When GdS₆Tl₉ [I4/m] is calculated with PBE+U, the magnetic moment per atom is 0.4 μ_B/atom.
We ran DFT-PBEsol on As₂MoP₂W [Cm] (under biaxial strain of +1% in the (100) plane) and found that its volume is 16 A^3/atom.
When Cd2HgSSe2 [I-4m2] is calculated with SevenNet-l3i5 (machine-learned potential), the Voigt–Reuss–Hill shear modulus is 14.15 GPa, the isotropic Young's modulus in the Voigt–Reuss–Hill (VRH) scheme is 38.60 GPa, the c11 is 69.87 GPa, the c12 is 30.00 GPa, the c13 is 41.67 GPa and the c33 is 58.19 GPa.
We ran SevenNet-l3i5 (machine-learned potential) on BiGa₂P [R3m] (-3% axial strain in the [0001] direction) and found that its volume is 26 A^3/atom.
When CoFeMnNi₉ [Amm2] is calculated with PET-OMat-S (machine-learned potential), the B_0 is 177 GPa.
We ran DFT-PBE on Co [Fm3̄m] (at 5 GPa) and found that its magnetic moment per atom is 1.6 μ_B/atom. Measurements on Co (fcc, Fm-3m) at ambient pressure find a saturation moment per atom of 1.7 μB (bulk phase value).
We ran DFT-PBEsol on ordered Ge₀.₂₅Si₀.₇₅O₂ [P2/m] (under biaxial strain of +1% in the (001) plane) and found that its electron effective mass is 0.42 m0.
We ran PBE+D3(BJ) on NbSe₄Sn [P2/m] (at the lattice parameters of NbSnS₄) and found that its N(E) within ~0.2 eV of E_F is 0.405 states/eV per atom.
When HfNb₃O₈ [Immm] is calculated with DFT-PBE, the lattice parameter a is 6.121 angstrom, the length of lattice vector b is 6.871 angstrom, the length of lattice vector c is 6.970 angstrom, the density is 6.630 g/cc and the nearest-neighbor distance averaged over all atoms is 2.052 angstrom.
When wurtzite SZn is calculated with AM05, the Voigt–Reuss–Hill shear modulus is 34.59 GPa, the isotropic Young's modulus in the Voigt–Reuss–Hill (VRH) scheme is 90.11 GPa, the c11 is 124.6 GPa, the c12 is 56.61 GPa and the c13 is 43.64 GPa. In experiments on it, the shear modulus is 33.3 GPa (single crystal), the Young's modulus is 87.3 GPa (single crystal), the C11 is 124 GPa (single crystal, ultrasonic), the C12 is 59 GPa (single crystal, ultrasonic) and the C13 is 50.9 GPa.
When Na4AgAlSn2 [C2/m] (-1% uniaxial strain along [001]) is calculated with PET-OMAD-S (machine-learned potential), the volume is 26 A^3/atom.
We ran PET-OMAD-S+D3(BJ) (machine-learned potential) on Ga2AlAs3 [Imm2] (-2% biaxial strain in the (001) plane) and found that its strain energy is 5.685 meV per atom and its mean in-plane stress σ_∥ (positive = tensile) is -2.117 GPa.